First-principles data

Crystal  Symmetry  Case  Functional  Result  observed
NTiW  R3m, No. 160  -  DFT-LDA  DOS near E_F (about ±0.2 eV) 0.553 states/eV per atom; average band velocity magnitude at E_F 4.079 10⁵ m/s  -
antifluorite sodium selenide  -  -  PET-OMAD-S (machine-learned potential)  V/N 26.0 Å^3/atom  volume = 26.31 Å³/atom (diffraction)
C2SiZr  R3m, No. 160  at 5 GPa  DFT (PBEsol)  V/N 12.8 Å^3/atom  -
Mg2N2Sr  P-3m1, No. 164  +0.8% biaxial strain in the (0001) plane  r2SCAN meta-GGA  V/N 14.5 Å^3/atom  -
w-boron nitride  P6_3mc, No. 186  at 16 GPa  HSE06@PBE  calculated direct gap E_g,dir 10.19 eV  BN (hexagonal (h-BN), P63/mmc): smallest direct gap = 6.4 eV (film, 300 K, photocurrent spectroscopy)
fluorite-type Ga2Pt  -  on the lattice of PtAl2  LAK  DOS near E_F (about ±0.2 eV) 0.344 states/eV per atom; average band velocity magnitude at E_F 11.56 10⁵ m/s  -
half-Heusler yttrium platinum antimonide  -  -  r2SCAN meta-GGA  enthalpy of formation -1.38 eV/atom  -
rock-salt calcium selenide  -  -1.2% biaxial strain in the (001) plane  SevenNet-0 (machine-learned potential)  E_strained − E_unstrained 2.424 meV atom⁻¹; average in-plane normal stress (+ tensile, − compressive) -1.261 GPa  -
NaNbS2  P6_3/mmc, No. 194  -1.5% uniaxial strain along [0001]  PBE0@PBE  calculated direct gap E_g,dir 2.648 eV  -
CuTi  Pmma, No. 51  -  DFT-LDA  enthalpy of formation -0.09 eV/atom  CuTi (P4/nmm): formation enthalpy = -19.2 kJ/mol (powder, high-temperature calorimetry)
bcc sodium  -  -  DFT (PBE)  V/N 37.5 Å^3/atom  volume = 39.49 Å³/atom (293 K, diffraction)
Al  Fm-3m  +0.8% biaxial strain in the (111) plane  DFT (PBEsol)  product of resistivity and electron mean free path in the ab plane 4.955 10⁻¹⁶ Ω m²; ρλ along the c-axis 5.034 10⁻¹⁶ Ω m²; E_strained − E_unstrained 0.786 meV atom⁻¹; average in-plane normal stress (+ tensile, − compressive) 1.104 GPa  -